Calculations on Sr2LaN2Cl (P-3m1, trigonal) with HSE06 yield a computed band gap of 2.02 eV.
With HSE06, we obtain for Li2GeSe3 (Cmc21, orthorhombic) a computed band gap of 2.51 eV.
Calculations on AsPSe3 (P21/c) with r2SCAN+D4 yield a computed band gap of 1.26 eV.
Calculations on CsCl-type MgRh with r2SCAN+rVV10 yield a computed band gap of 0.00 eV.
Calculations on HgC12F23 (P-1, triclinic) with HSE06 yield a computed band gap of 5.39 eV.
Calculations on Sr10(O2)(PO4)6 (P-6) with r2SCAN yield a computed band gap of 2.99 eV.
Calculations on Hf2N2Te (Immm, orthorhombic) with HSE06 yield a computed band gap of 1.53 eV.
Calculations on Pb2Zr11N10 (R-3m, rhombohedral) with r2SCAN yield a computed band gap of 0.00 eV.
With HSE06, we obtain for Hf3(BO3)4 (I-43d, cubic) a computed band gap of 6.65 eV.
Calculations on Ho2OCl3 (C2/m) with HSE06 (remark: 4f levels left out) yield a computed band gap of 1.82 eV.
Experimentally, ZnGeN2 (Pna21) has a band gap of 3.2 eV (powder, diffuse reflectance at room temperature). Calculations on zinc germanium nitride (P-4m2, tetragonal) with HSE06 yield a computed band gap of 2.50 eV.
Calculations on Pr2O2(CN2) (P-3m1, trigonal) with HSE06 (remark: 4f levels left out) yield a computed band gap of 4.92 eV.